Computed values

At the GGA-PBEsol level, tetragonal WAg$_{4}$O$_{4}$ [I4/mmm] (remark: doubtful) shows a hole effective mass m$_{h}$* harmonically averaged over directions of 0.314 m0.
At the PET-OMAD-S (machine-learned potential) level, monoclinic Ta$_{5}$Sb$_{3}$As [Cm] shows a bulk modulus of 116 GPa.
According to PW91, a Hg substitutional on Al (HgAl) in hexagonal silver aluminate (AgAlO$_{2}$) [P6$_{3}$/mmc] (under +1% of biaxial strain in the (0001) plane, 25% Hg) (remark: doubtful: the moment doesn't fit the electron count, so bands are partly filled on this k-mesh) has a net spin magnetic moment per cell of 0.573 Bohr magnetons and a maximum local spin moment of 0.199 Bohr magnetons.
According to optB88-vdW, a (001) thin film of strontium sulfide (SrS) (about 9 Å thick, with Ba for the outermost Sr) has an ionization potential (IP) of 3.21 eV.
According to GGA-PBEsol, FeSi-type manganese monosilicide (remark: doubtful: it includes the strain energy of another functional's geometry) has an E$_{f}$ of -0.56 eV atom⁻¹. Measurements on it find a formation enthalpy of -60.7 kJ/mol (298 K).
According to GGA-PBEsol, the (001) surface of MgZn2O3 [Immm] (9.0 Å film) has an average nearest-neighbor distance ⟨d$_{NN}$⟩ of 2.050 angstrom, a distance between the top and bottom atomic planes of the slab of 7.355 angstrom and a smallest interatomic separation of 2.011 angstrom.
According to GGA-PBE, the (110) surface of TiNb2CN2 [I4mm] (8.8 Å film) has a DOS near E$_{F}$ (about ±0.2 eV) of 0.492 states/eV per atom.
According to r2SCAN meta-GGA, In3GaP2As2 [Fmm2] has a volume per atom of 25.6 Å^3/atom.
According to PBE+D3(BJ), monoclinic Mo$_{4}$S$_{3}$Se$_{4}$Te [Pm] has a cell parameter a of 5.627 angstrom, a b of 3.255 angstrom and a c of 12.62 angstrom.
At the GGA-PBE level, an Ag substitutional on Cd (AgCd) in tetragonal CdLu$_{2}$S$_{4}$ [I4$_{1}$/amd] (1 in 4) shows a cell parameter a of 7.824 angstrom, a c of 11.15 angstrom, a doped-site bond distance d$_{avg}$, averaged over the 4 nearest neighbours of 2.561 angstrom and a ΔV$_{atom}$/V$_{atom}$ of -0.552 %.
According to GGA-PBE, orthorhombic PdWSi [Pnma] has a volume per atom of 14.8 Å^3/atom.
According to WC, the (10-10) surface of HgTe [P3221] (17.8 Å film) (remark: doubtful: it includes the strain energy of another functional's geometry) has an E$_{surf}$ of 0.37 J/m².
According to PET-OMat-S (machine-learned potential), tetragonal LuYN$_{2}$ [P4/mmm] has a volume per atom of 14.1 Å^3/atom.
At the GGA-PBE level, the (100) surface of Co2NiSi6 [I4/mmm] (5.7 Å film) shows an E$_{surf}$ of 1.62 J/m².
According to MACE-MPA-0+D3(BJ) (machine-learned potential), rhombohedral indium oxide has a volume per atom of 13.0 Å^3/atom. When In2O3 (R-3c) is measured, the volume is 12.61 Å³/atom (diffraction).
According to SevenNet-0 (machine-learned potential), trigonal TiTlCsF$_{6}$ [P3m1] (remark: doubtful: the cell and its end members may not have kept one structure) has a ΔE$_{mix}$ vs. P$\bar{3}$m1 Tl$_{2}$TiF$_{6}$ and P$\bar{3}$m1 Cs$_{2}$TiF$_{6}$ of 2.829 meV per atom.